Q: What does PW91 give for Pb on the Al site in Al3CuHf2 (space group R-3m) (substituted fraction x = 1/12)?
A: The mean density of states in a window of roughly ±0.4 eV centred on EF is 0.637 states/eV per atom.

Task: estimate the WC result for a (1 0 0)-oriented sodium iron arsenide surface (space group P4/nmm) (9.7 Å thick layer) (remark: doubtful).
Answer: electron work function 3.07 eV
In experiments on NaFeAs (P4/nmm), the work function is 2.45 eV (on the (001) face, by laser photoemission, on a cleaved crystal).